Computed values

formula & symmetry & case & theory & theoretical band gap [eV] & experiment \\
\hline
stishovite (SiO2) & P42/mnm & (100) surface, 12.7 Å film & HSE06@PBE & 6.55 & bulk SiO2 (P42/mnm): optical gap 8.75 eV (single crystal, 290 K, optical absorption threshold) \\